First-principles data

According to r2SCAN+SOC, cubic Co3NPt (space group Pm-3m) has a net magnetization of 1.10 μ_B/atom. According to r2SCAN+rVV10, trigonal HfMoSe3Te (space group P3m1) has an E_form of -0.81 eV per atom. At the B1WC level, hexagonal lead aluminate (space group P6_322) shows a lowest q = 0 optical phonon frequency ν_opt (minus sign if imaginary) of -139.5 cm⁻¹. At the r2SCAN+D3(BJ)-ATM level, cubic carbon (space group Fd-3m) (+3.38% [001]/[110] shear strain) (remark: without LO-TO splitting) shows a highest-frequency Γ mode without LO–TO splitting of 1374 cm⁻¹. Experimentally, unstrained C (diamond, Fd-3m) has a highest zone-centre phonon of 1333 cm⁻¹ (single crystal, confocal micro-Raman).